DFT results

YSc2Al2N5 (Immm) / DFT (PBEsol) / direction-averaged hole mass m$_h$ (harmonic mean): 0.400 m_e
beta-gallium oxide(100) surface (C2/m, No. 12), thickness t = 18.2 Å / r2SCAN meta-GGA / electron affinity (EA): 4.79 eV [experiment: electron affinity 4 eV (single crystal, (100) face, photoemission spectroscopy)]
Si$_8$C$_7$Ge (Pm, No. 6) / r2SCAN meta-GGA / DOS within ~0.4 eV of E$_F$: 0.066 states/eV per atom
NbTaLiNaO$_6$ (R3, No. 146), Pb at the Na position (Pb$_{Na}$), sublattice concentration 1/4 / r2SCAN+SOC (remark: doubtful) / substitutional energy: 3.85 eV